Computed values

TaVB4 in Immm was studied in PET-OMAD-S (machine-learned potential), where its average volume per atom equals 8.4 Å3/atom. Within SevenNet-l3i5 (machine-learned potential), monoclinic scandium aluminum gallium nitride Sc$_{4}$AlGaN$_{6}$ in C2/m, no. 12 is found to have an average volume per atom of 10.9 Å3/atom. Experiment gives Al (Fm-3m) a volume of 16.41 Å³/atom (diffraction). Within DFT-PBE, cubic Al in Fm-3m, no. 225 is found to have an average volume per atom of 16.5 Å3/atom. orthorhombic aluminum phosphide AlP in Cmc2$_{1}$, no. 36 was studied in PET-OMat-S (machine-learned potential), where its average volume per atom equals 20.9 Å3/atom. When AlN (P63mc) is measured, the volume is 10.43 Å³/atom (diffraction). Within MEAM (force field), AlN in F-43m is found to have an average volume per atom of 10.4 Å3/atom. In experiments on InN (P63mc), the volume is 15.39 Å³/atom (diffraction). Within DFT-PBEsol, wurtzite InN in P6$_{3}$mc, no. 186 is found to have an average volume per atom of 15.4 Å3/atom. When ReAg2Cl6 (R-3) is measured, the volume is 23.19 Å³/atom (293 K, diffraction). rhombohedral rhenium silver chloride ReAg$_{2}$Cl$_{6}$ in R-3, no. 148 was studied in rev-vdW-DF2, where its average volume per atom equals 22.8 Å3/atom. Within PET-OMat-S+D3(BJ) (machine-learned potential), Bi3SbS4Br4 in Pm is found to have an average volume per atom of 26.7 Å3/atom. orthorhombic chromium tin oxide CrSnO$_{4}$ in Cmmm, no. 65 was studied in PET-OMat-S (machine-learned potential), where its average volume per atom equals 11.3 Å3/atom. Within DFT-PBE, orthorhombic vanadium tantalum oxide VTaO$_{4}$ in Pmn2$_{1}$, no. 31 is found to have an average volume per atom of 11.4 Å3/atom. When TlBr (Pm-3m) is measured, the volume is 31.52 Å³/atom (diffraction). rock-salt TlBr in Fm-3m, no. 225 was studied in DFT-PBEsol, where its average volume per atom equals 35.2 Å3/atom. When Ta2O5 (Pmmm) is measured, the volume is 12.73 Å³/atom (diffraction). orthorhombic tantalum oxide Ta$_{2}$O$_{5}$ in Cmmm, no. 65 was studied in DFT-PBE, where its average volume per atom equals 14.1 Å3/atom. Within DFT (LDA), tetragonal ordered In$_{0.25}$Ga$_{0.75}$Te in I422, no. 97 is found to have an average volume per atom of 27.1 Å3/atom. monoclinic ordered W$_{0.5}$Mo$_{0.5}$S$_{2}$ in Cm, no. 8 was studied in r2SCAN+D3(BJ), where its average volume per atom equals 17.9 Å3/atom. Within PET-OMAD-S (machine-learned potential), monoclinic ordered PtGe$_{0.5}$Si$_{0.5}$ in P2$_{1}$/m, no. 11 is found to have an average volume per atom of 15.5 Å3/atom. In the lab, CdTe (F-43m) shows a volume of 34.01 Å³/atom (diffraction). zinc-blende CdTe was studied in MACE-MPA-0 (machine-learned potential), where its average volume per atom equals 36.8 Å3/atom. tetragonal Mn-Cu-Cd-Al compound MnCuCdAl in P4mm, no. 99 was studied in DFT-PBEsol, where its average volume per atom equals 14.3 Å3/atom. When OsSi (P213) is measured, the volume is 13.22 Å³/atom (diffraction). B20 OsSi was studied in DFT-PBEsol, where its average volume per atom equals 13.4 Å3/atom. In the lab, Al2O3 (C2/m) shows a volume of 9.37 Å³/atom (diffraction). theta-Al$_{2}$O$_{3}$ was studied in DFT-PBE, where its average volume per atom equals 9.7 Å3/atom. Experimentally, ZnS (16-layer polytype, P63mc) has a volume of 19.78 Å³/atom (diffraction). Within PET-OMAD-S (machine-learned potential), 6H-ZnS is found to have an average volume per atom of 19.2 Å3/atom. Within DFT-PBE, monoclinic Ta$_{3}$NbAs$_{4}$O$_{20}$ in Pm, no. 6 is found to have an average volume per atom of 16.3 Å3/atom. Within DFT (LDA), CuAu-ordered Ga2AsP in P-4m2 is found to have an average volume per atom of 20.9 Å3/atom. orthorhombic gallium scandium aluminum nitride GaScAlN$_{3}$ in Imm2, no. 44 was studied in MACE-MPA-0 (machine-learned potential), where its average volume per atom equals 10.0 Å3/atom. tetragonal CsPbBr$_{2}$Cl in P4/mmm, no. 123 was studied in PET-OMAD-S (machine-learned potential), where its average volume per atom equals 38.8 Å3/atom. When SiO2 (P3221) is measured, the volume is 12.58 Å³/atom (diffraction). Within DFT-PBEsol, quartz (SiO$_{2}$) in P3$_{2}$21, no. 154 is found to have an average volume per atom of 12.8 Å3/atom. triclinic HfZrBr$_{6}$Cl$_{2}$ in P1, no. 1 was studied in MACE-MPA-0+D3(BJ) (machine-learned potential), where its average volume per atom equals 31.1 Å3/atom. Within PBE+U+D3(BJ), tetragonal ordered Hf$_{0.5}$Ti$_{0.5}$O$_{2}$ in I4$_{1}$md, no. 109 is found to have an average volume per atom of 11.6 Å3/atom. Within r2SCAN+rVV10, orthorhombic barium lead titanium oxide BaPbTi$_{2}$O$_{6}$ in Imm2, no. 44 is found to have an average volume per atom of 12.6 Å3/atom. As measured, NiF2 (P42/mnm) has a volume of 11.11 Å³/atom (diffraction). rutile NiF$_{2}$ was studied in WC (remark: doubtful), where its average volume per atom equals 10.7 Å3/atom. monoclinic cadmium mercury sulfide CdHg$_{5}$S$_{6}$ in Pm, no. 6 was studied in DFT-PBE, where its average volume per atom equals 26.7 Å3/atom. trigonal Pd-Ni-Bi compound PdNiBi$_{2}$ in P-3m1, no. 164 was studied in DFT-PBE, where its average volume per atom equals 21.5 Å3/atom. orthorhombic vanadium molybdenum niobium oxide VMo$_{2}$NbO$_{8}$ in Pmmm, no. 47 was studied in DFT-PBEsol (remark: doubtful), where its average volume per atom equals 10.8 Å3/atom.